hexagonal Zn5Sr (P6/mmm) | PET-OMAD-S (machine-learned potential) | volume per atom: 18 A^3/atom; vs observed: Zn5Sr (Pnma): volume 19.59 Å³/atom (diffraction)
YSeH (P-6m2), +2.4% uniaxial strain along [11-20] | r²SCAN | volume per atom: 17 A^3/atom
cubic Ni3Si (trinickel silicide) (Pm-3m), -0.8% uniaxial strain along [111] | GGA-PBEsol | c-axis resistivity–mean free path product: 23.89 10⁻¹⁶ Ω m² | strain energy: 0.773 meV per atom | uniaxial stress σ (positive in tension): -3.011 GPa
Cd2HgS3 (P3m1) | GGA-PBE | volume per atom: 26 A^3/atom
NiB (Cmcm), -3.6% biaxial strain in the (100) plane | AM05 | volume per atom: 8 A^3/atom; vs observed: unstrained NiB (Cmcm): volume 8.02 Å³/atom (diffraction)
trigonal Ga3Pt2 (P-3m1) | r²SCAN | calculated band gap: 0.0 eV
cubic Cd3ZnTe4 (P-43m) | PET-OMAD-S (machine-learned potential) | polycrystalline shear wave velocity: 1.663 km s⁻¹ | θD from elastic constants: 173.8 K
hexagonal Lu (lutecium) (P63/mmc) | r²SCAN | volume per atom: 29 A^3/atom; vs observed: volume 29.69 Å³/atom (diffraction)
NaCl-type strontium monoselenide | HSE06@PBE | calculated band gap: 3.1 eV; vs observed: optical gap 3.73 eV (NaCl type, 300 K, absorption edge)
rhombohedral Al2YScN4 (R3m) | PET-MAD-S 1.6 (machine-learned potential) | elastic constant C44: 144.5 GPa | Poisson's ratio (Hill): 0.220 | isotropic aggregate VP: 8.981 km s⁻¹ | polycrystalline shear wave velocity: 5.383 km s⁻¹ | θD from elastic constants: 808.0 K
tetragonal GaYN2 (I-42d) | HSE06@PBE | calculated band gap: 3.7 eV
tetragonal Al2CuNi (P4/mmm) | PET-OMAD-S (machine-learned potential) | bulk modulus K: 137 GPa